First-principles data

Y$_{2}$ScRuC$_{4}$ (space group Immm)
functional: r2SCAN meta-GGA
enthalpy of formation: -0.45 eV per atom

Sr$_{2}$OBr$_{2}$ (space group Ibam)
functional: r2SCAN+rVV10
magnetization M: 0.00 Bohr magnetons per atom

Ce2RuN4 (space group I4/mmm)
functional: r2SCAN meta-GGA
mean atomic volume: 12.8 A^3/atom

(HF)$_{4}$(NF$_{3}$) (space group P1)
functional: optB86b-vdW
enthalpy of formation: -1.25 eV per atom

K2InNbS4 (space group I-42m)
functional: r2SCAN+rVV10
theoretical electronic band gap: 1.54 eV

BiPaO4 (space group P4/mmm)
functional: r2SCAN meta-GGA
mass density: 10.21 g/cc
E$_{compound}$ − E$_{competing}$ phases: 19 meV atom⁻¹
cohesive energy: 6.16 eV per atom

K$_{2}$Ti$_{5}$C$_{3}$O$_{4}$ (space group R$\bar{3}$m)
functional: phonons alone in r2SCAN, at 300 K
r2SCAN electron mean free path at 300 K: 8.7 nm

Rb$_{2}$Pb$_{2}$Si$_{4}$O$_{11}$ (space group P$\bar{1}$)
functional: r2SCAN meta-GGA
theoretical electronic band gap: 4.16 eV

NaGeP (space group R3m)
functional: PBE, averaged at 300 K
⟨m$_{h}$*⟩: 0.45 mₑ

Cu$_{3}$BeP$_{2}$ (space group P$\bar{4}$m2)
functional: a learned potential, on a structure that the potential relaxed and DFT didn't
volume after relaxation with a machine-learning interatomic potential instead of DFT: 13.12 A^3/atom
E$_{f}$ (MLIP energy and geometry, not DFT-relaxed): -0.112 eV per atom
machine-learned force field energy above the hull of competing phases (MLFF-optimised geometry, not optimised by DFT): 98 meV atom⁻¹

CaHgO$_{2}$ (space group R$\bar{3}$m)
functional: r2SCAN meta-GGA
maximum zone-center phonon frequency without the nonanalytic correction: 667 1/cm
position of the strongest Raman peak between 120 and 400 cm⁻¹: 249 1/cm
absolute Raman efficiency of the dominant line in the 120–400 cm⁻¹ window: 228.6 10⁻⁹ per cm and steradian
combined scattering efficiency of all Raman peaks from 120 to 400 cm⁻¹ (longitudinal optical phonons omitted): 228.6 10⁻⁹ per cm and steradian
peak area of the strongest Raman mode in the 120–400 cm⁻¹ region normalized to the area of the entire spectrum: 22 %

Li3(NH2)2Br (space group Immm)
functional: r2SCAN meta-GGA
magnetization M: 0.00 Bohr magnetons per atom

barium magnesium carbonate (space group R$\bar{3}$)
functional: r2SCAN meta-GGA
enthalpy of formation: -2.33 eV per atom
experiment: BaMg(CO3)2 (R-3c): formation enthalpy -2351 kJ/mol, or -2.437 eV/atom (298.15 K, temperature dependence of the solubility product)

BaPtBi (space group P2$_{1}$3)
functional: r2SCAN+rVV10
hyperbolic bandwidth: 0.00 eV
chroma: 4
lightness index L*: 68
redness (a*): 4
b* (yellowness/blueness): 0.00
solar absorptance α$_{s}$ (flat surface): 55 %

Hg2SO4 (space group P2/c)
functional: r2SCAN+D4, averaged at 300 K
⟨m$_{h}$*⟩: 0.57 mₑ

O4-lithium cobalt oxide (space group P6$_{3}$mc)
functional: r2SCAN meta-GGA
mean atomic volume: 8.3 A^3/atom
experiment: LiCoO2 (R-3m): volume 8.04 Å³/atom (298 K, diffraction)

Dy$_{5}$S$_{7}$ (space group C2/m)
functional: r2SCAN, from the optical spectrum
plasma frequency of the Drude term: 2.21 eV

lead fluorobromide (space group R$\bar{3}$m)
functional: r2SCAN+rVV10
magnetization M: 0.00 Bohr magnetons per atom

PtGaAl (space group F-43m)
functional: r2SCAN meta-GGA
solar absorptance α$_{s}$ (flat surface): 19 %
quasi-static Q$_{LSPR}$ (−ε$_{1}$/ε$_{2}$) at 633 nm: 3.46
reflectance R at λ = 633 nm: 88 %
light transmittance τ$_{v}$ of a layer of thickness 10 nm under daylight illumination: 54 %
variation of reflectance R with polarisation at 633 nm: 0 points
second-highest principal plasma energy divided by the highest: 1

orthorhombic MgGeN2 (space group Pna21)
functional: r2SCAN meta-GGA
effective hole mass m$_{h}$* along the direction of largest mass: 3.56 mₑ
VB1–VB2 splitting at the VBM: 0.09 eV
minimum CB to CB+1 separation ΔE$_{min}$ around the CBM: 2.28 eV
smallest energy separation to the next band among states near the valence band maximum: 0.01 eV

KNaBe$_{2}$F$_{6}$ (space group C2/c)
functional: r2SCAN+rVV10
magnetization M: 0.00 Bohr magnetons per atom

lead hafnate (space group Ima2)
functional: r2SCAN meta-GGA
mean atomic volume: 14.2 A^3/atom
experiment: PbHfO3 (Pbam): volume 14.10 Å³/atom (100 K, diffraction)

BaSrNI (space group R$\bar{3}$m)
functional: DD-r2SCANH with spin-orbit coupling
theoretical electronic band gap: 2.45 eV

V2O5 (space group P4/n)
functional: HSE06 hybrid DFT
theoretical minimum direct band gap: 2.70 eV
experiment: V2O5 (Pmmn): smallest direct gap 2.3 eV (powder, diffuse reflectance)